Calculated properties

C12H11NO3 in P-1 | r²SCAN+rVV10 | VB1–VB2 splitting: 0.03 eV
BaRe2O8·H2O in P-1 | r2SCAN | formation energy per atom: -1.96 eV/atom
Cs2NaUOF5 in I4mm, tetragonal | r²SCAN+U | μ_0M: 0.12 T
Mg3IrAl3Ge2 in P-62m, hexagonal | r2SCAN | Im ε_inter at ħω = 0.5 eV: 8.1 | Im ε_inter at ħω = 0.75 eV: 8.4 | Im ε_inter at ħω = 1 eV: 18 | Im ε_inter at ħω = 1.25 eV: 20 | Im ε_inter at ħω = 1.5 eV: 13 | Im ε_inter at ħω = 2 eV: 18
calcium magnesium silicide in P21/m, monoclinic | r2SCAN | volume per atom: 22.8 Å³/atom [experiment: CaMgSi (Pnma): volume 22.93 Å³/atom (296 K, diffraction)]
Ba2In2As2P in C2/m, monoclinic | r²SCAN+rVV10 | ρλ along the worst axis: 96.5 ×10⁻¹⁶ Ω m²
Tl2Cu(CO3)2 in P21/c | r2SCAN | calculated band gap E_g: 1.37 eV
Ta4Nb2Au3C3 in C2/c, monoclinic | r2SCAN | ρλ along the worst axis: 14.6 ×10⁻¹⁶ Ω m²
RbKPuCl6 in P-31c, trigonal | r²SCAN+rVV10 | effective hole mass parallel to the ab plane: 19 m_e | hole effective mass along c: 8.6 m_e
Y2Pd2Sn in Cmmm, orthorhombic | r2SCAN | rigidity modulus: 31.8 GPa | elastic modulus (E): 85.3 GPa | Poisson's ratio ν: 0.34 | density: 7.59 g/cm3 | bulk modulus B: 88.1 GPa | elastic anisotropy index Aᵁ: 1.2
La2RuGa2 in C2/m, monoclinic | r2SCAN | ρλ along the worst axis: 42.7 ×10⁻¹⁶ Ω m²
Cu2BeGeSe4 in I-42m | r2SCAN | C11: 99.8 GPa | C12: 55.9 GPa | C13: 56.8 GPa | C33: 106 GPa | C44: 46.7 GPa | C66: 46.7 GPa